1. Zr2Pt2GeSi (R3m): GGA-PBEsol V/N 19 Å^3/atom
2. Zr4CuGa (P4/mcc): GGA-PBEsol V/N 19 Å^3/atom
3. LaScTi2O6 (R3): MACE-MPA-0 (machine-learned potential) V/N 12 Å^3/atom
4. ordered Hf2.5Ti0.5MoN4 (P2/m): r2SCAN meta-GGA V/N 11 Å^3/atom
5. ordered Cd0.125Hg0.375Mg0.5S0.25Se0.75 (Cm): GGA-PBEsol V/N 27 Å^3/atom
6. zircon-type yttrium orthoarsenate (I41/amd): PET-OMAD-S (machine-learned potential) V/N 13 Å^3/atom; vs observed: volume 12.40 Å³/atom (diffraction)
7. ordered Zn0.875Hg0.125Se0.25Te0.5S0.25 (P1): GGA-PBEsol V/N 25 Å^3/atom
8. ordered Hf0.75Zr0.25MoSi (Pm): SevenNet-l3i5 (machine-learned potential) V/N 17 Å^3/atom
9. Lu3Sc3Al2N (Fmm2): GGA-PBEsol V/N 20 Å^3/atom
10. CoPt4Cu5 (P-1): MACE-MPA-0 (machine-learned potential) V/N 13 Å^3/atom
11. Ca3MgS3O (Amm2): GGA-PBEsol V/N 20 Å^3/atom
12. Hf4NbMoC4N2 (C2): GGA-PBEsol V/N 11 Å^3/atom
13. Sc3CoAg2 (Cmmm): r2SCAN meta-GGA V/N 18 Å^3/atom
14. SiTe (Cmc21): rVV10 V/N 29 Å^3/atom
15. Mo2Sb3 (C2/m): GGA-PBEsol V/N 21 Å^3/atom
16. NbCu2 (I4/mmm): r2SCAN meta-GGA V/N 14 Å^3/atom
17. ordered Mg0.75Cd0.25Te (Pm-3m): DFT-LDA V/N 26 Å^3/atom
18. In2GaP2Sb (Imm2): PET-OMat-S (machine-learned potential) V/N 27 Å^3/atom
19. CoPt2O6 (P-31m): GGA-PBEsol V/N 10 Å^3/atom
20. ordered Ti2HfIr2CoAl1.5Ga0.5 (Fmm2): r2SCAN meta-GGA V/N 15 Å^3/atom
21. Pt3NiAl4 (P4/mmm): r2SCAN meta-GGA V/N 14 Å^3/atom
22. ordered Mo0.25W0.75Pt (Fmm2): EAM (force field) V/N 17 Å^3/atom
23. ordered RuGe0.5Si0.5 (P21): GGA-PBEsol V/N 14 Å^3/atom
24. ordered Cd0.2Hg0.8Se0.6Te0.4 (Imm2): Stillinger-Weber (force field) V/N 30 Å^3/atom
25. MgAg2TiS4 (I-4): r2SCAN meta-GGA V/N 23 Å^3/atom
26. BaSr2LaIn4 (I4/mmm): HSE06 hybrid DFT V/N 34 Å^3/atom
27. BiAlO3 (Pcca): r2SCAN meta-GGA V/N 13 Å^3/atom
28. RhIr8 (I4/mmm): GGA-PBEsol V/N 14 Å^3/atom
29. lithium hydroselenide (Ama2): GGA-PBEsol V/N 18 Å^3/atom
30. Pd2MgAl (P4/mmm): MS1 V/N 15 Å^3/atom
31. Ti3Te (Pm-3n): GGA-PBEsol V/N 17 Å^3/atom
32. macedonite (lead(II) titanate): GGA-PBEsol (remark: doubtful: it relaxed to a cell whose proportions differ from the given one's by over 8%) V/N 13 Å^3/atom; vs observed: volume 12.63 Å³/atom (diffraction)